In experiments on TiN (Fm-3m), the volume is 9.49 Å³/atom (diffraction). We ran GGA-PBE on rock-salt TiN (Fm-3m) and found that its cell volume per atom is 10 Å3/atom.
When KMnSb (P4/nmm) is calculated with r²SCAN, the aggregate shear-wave velocity VS is 2.005 km s⁻¹ and the Debye temperature (elastic) is 214.2 K.
When NaH (Fm3̄m) is calculated with HSE, the calculated Eg^dir is 5.762 eV.
When InBO3 (R-3c) is measured, the band gap is 5.4 eV (powder). When calcite-type InBO₃ is calculated with r²SCAN, the calculated E_gap is 3.6 eV.
When TiIrO₃ (R3c) is calculated with SCAN, the electronic DOS in a window of about ±0.2 eV centered on the Fermi energy is 0.533 states/eV per atom, the spin polarization near the Fermi level is 96.55 % and the maximum local spin moment is 0.672 μB.
When fcc Ti is calculated with LDA, the C44 is 53.39 GPa.
We ran PET-OMat-S (machine-learned potential) on TiWO₅ (Pm) (+1% biaxial strain in the (001) plane) and found that its elastic strain energy is 3.613 meV atom⁻¹ and its average in-plane stress (σxx + σyy)/2 (tensile > 0) is 4.604 GPa.
We ran LDA on Ni₃Cu₃Al₂ (R3̄m) and found that its electronic DOS in a window of about ±0.2 eV centered on the Fermi energy is 0.502 states/eV per atom.
When NbW₂MoSi₈ (P2/m) (+0.5% biaxial strain in the (010) plane) is calculated with LDA, the distance from molybdenum to the furthest atom in its first coordination sphere is 2.638 Å and the strain perpendicular to the (010) plane is -0.369 %.
When PdNi₃GeSi₃ (Pm) (+1% biaxial strain in the (100) plane) is calculated with r²SCAN, the cell parameter a is 5.256 Å, the unit-cell edge length b is 3.412 Å, the c is 5.867 Å, the crystal density is 6.934 g cm⁻³, the average nearest-neighbour interatomic distance is 2.314 Å and the shortest Ge–neighbor distance in the first coordination shell is 2.413 Å.
We ran GGA-PBEsol on Pb₂CGe (R3m) and found that its cell parameter a is 4.042 Å, its c is 20.86 Å, its crystal density is 8.424 g cm⁻³, its average nearest-neighbour interatomic distance is 2.408 Å, its shortest Pb–neighbor distance in the first coordination shell is 2.278 Å and its distance from lead to the furthest atom in its first coordination sphere is 2.422 Å.
We ran GGA-PBEsol on sulvanite-type Cu₃TaS₄ (P4̄3m) and found that its cell volume per atom is 20 Å3/atom.
We ran GGA-PBEsol on CeAgSn (P63mc) and found that its maximum local spin moment is 0.860 μB.
When GeSiN₂O (P2₁) (-1% biaxial strain in the (100) plane) is calculated with PBE0@PBE, the calculated E_gap is 6.0 eV.
We ran LDA on marcasite-type RuP₂ and found that its average electron effective mass is 0.66 mₑ.
We ran GGA-PBE on BaCaTi2O6 (Fm-3m) and found that its cell parameter a is 7.907 Å, its crystal density is 4.960 g cm⁻³ and its average nearest-neighbour interatomic distance is 2.140 Å.